Compound  Symmetry  Case  Theory  Result  experiment
Si5Ge7  Cm, No. 8  -  GFN1-xTB (tight binding)  lowest ω_opt(Γ) (< 0 if imaginary) 53.64 cm^-1  -
NiFe3B2  Cmcm, No. 63  -  DFT-PBEsol  E_form -0.34 eV/atom  -
In4GaAs3Sb2  Cm  -  DFT-PBEsol  mean atomic volume 29.4 Å³ per atom  -
ilmenite SnCdO3  -  (10-10) biaxial strain, ε = +2%  DFT-PBEsol  c-axis length 15.29 angstrom; density ρ 6.946 g/cc; average nearest-neighbour interatomic distance 2.101 angstrom; shortest bond length from O to its first coordination sphere 2.062 angstrom; d_max from O to its first coordination shell 2.264 angstrom; (10-10) out-of-plane strain -1.774 %  unstrained SnCdO3 (R-3): a = 5.453, c = 14.96 Å; unstrained SnCdO3 (perovskite type, Pnma): density 7.615 g/cm³ (X-ray cell volume)